crystal & symmetry & system & functional & result & experiment \\
\hline
Sb2Te3 & - & two-dimensional crystal, ε_biax = -1.5% in plane & HSEsol & theoretical band gap 1.02 eV & - \\
TaRu & P4/mmm & under biaxial strain of +1% in the (110) plane & GGA-PBEsol & lattice constant a 3.017 Å; lattice constant c 3.424 Å; density 15.03 g/cm³; mean distance to the nearest neighbour 2.717 Å; shortest distance from Ru to its first shell of neighbours 2.717 Å; longest distance from Ru to its first shell of neighbours 3.424 Å & unstrained TaRu (L1_0, P4/mmm): density = 14.83 g/cm³; unstrained TaRu (P4/mmm): a = 3.155, c = 3.206 Å (diffraction) \\